{"formula": "cubic diamond (C)", "xc": "GFN1-xTB (tight binding)", "theoretical minimum direct band gap [eV]": 6.040, "experiment": "smallest direct gap = 7.3 eV (diamond)"}
{"formula": "tetragonal TiCo2Ni", "sg": "P4/mmm, tetragonal", "xc": "EAM (force field)", "elastic stiffness coefficient c44 [GPa]": 87.16, "ν (Hill average)": 0.333, "longitudinal wave velocity of the polycrystalline aggregate [km/s]": 5.428, "transverse acoustic velocity vT in polycrystalline form [km/s]": 2.714, "θD from elastic constants [K]": 390.6}
{"formula": "hexagonal Ti2InC", "sg": "P6_3/mmc, hexagonal", "case": "+3.6% biaxial strain in the (10-10) plane", "xc": "WC", "electronic DOS in a window of about ±0.2 eV centered on the Fermi energy [states/eV per atom]": 0.346}
{"formula": "GeSi3", "sg": "P-4m2", "case": "+1.5% biaxial strain in the (001) plane", "xc": "optPBE-vdW", "atomic volume [A^3/atom]": 21.7}
{"formula": "D022 NbPd3", "case": "-1.5% biaxial strain in the (110) plane", "xc": "r²SCAN", "atomic volume [A^3/atom]": 15.0, "experiment": "unstrained NbPd3 (I4/mmm): volume = 15.01 Å³/atom (diffraction)"}
{"formula": "orthorhombic SrZnPd4", "sg": "Cmmm, orthorhombic", "xc": "GGA-PBEsol", "electronic DOS in a window of about ±0.4 eV centered on the Fermi energy [states/eV per atom]": 0.502, "shear modulus (VRH average) [GPa]": 48.04, "E_Hill [GPa]": 127.0, "largest normal-mode wavenumber at the simulation cell's Brillouin-zone center [cm-1]": 242.0, "ν (Hill average)": 0.322, "longitudinal wave velocity of the polycrystalline aggregate [km/s]": 4.508}
{"formula": "tetragonal BeS", "sg": "P4_2/mnm, tetragonal", "case": "+3% biaxial strain in the (001) plane", "xc": "B3PW91", "theoretical band-gap energy [eV]": 4.88, "experiment": "unstrained BeS (F-43m): band gap = 5.5 eV"}
{"formula": "orthorhombic CaYZn4", "sg": "Immm, orthorhombic", "xc": "HSE", "atomic volume [A^3/atom]": 21.3}